crystal & space group & system & theory & remark & result & observed \\
\hline
MgCdZnO$_3$ & #8 & - & SevenNet-l3i5 (machine-learned potential) & - & volume per atom 13.8 Å^3/atom & - \\
kesterite Cu$_2$ZnSnS$_4$ & - & -1% strain applied along the [001] axis & PBEsol & - & volume per atom 19.4 Å^3/atom & unstrained Cu2ZnSnS4 (I-4): volume 20.02 Å³/atom (293 K, diffraction) \\
Li$_2$S & #225 & at the lattice parameters of Li$_2$Se & r2SCAN+D3(BJ) & - & m$_e$* 0.42 m_e & - \\
Ti$_3$Ni$_3$Al$_2$ & #6 & -2% strain applied along the [001] axis & PBE & - & average DOS within approximately ±0.2 eV of the Fermi level 0.888 states/eV per atom & - \\
Rb2InScF6 & Fm-3m, no. 225 & - & PBEsol & - & ΔH$_f$ -3.03 eV atom⁻¹ & - \\
Pb$_3$S$_2$Se & #139 & - & PBE & - & bulk modulus B$_0$ 50 GPa & - \\
TiPdSi$_2$ & #31 & - & PBE & doubtful: it includes the strain energy of another functional's geometry & ΔH$_f$ -0.50 eV atom⁻¹ & - \\
La$_4$HfZr$_2$O$_{12}$ & #148 & - & PBEsol & - & computed smallest direct gap 4.060 eV & - \\
SrCaSn$_2$O$_6$ & #123 & - & PW91 & - & ΔH$_f$ -2.13 eV atom⁻¹ & - \\
Se & P3121 & +1.5% biaxial strain in the (0001) plane, other dimensions held & HSE06 & - & computed VBM–CBM gap 1.18 eV & unstrained Se (hexagonal, P3121): band gap 1.74 eV (300 K) \\
Ag$_2$CuAl & #187 & P = 4 GPa & PBE & - & average DOS within approximately ±0.2 eV of the Fermi level 0.209 states/eV per atom & - \\
CsTlCl$_3$ & #225 & +2% strain applied along the [110] axis & r2SCAN & - & m$_e$* 0.30 m_e & - \\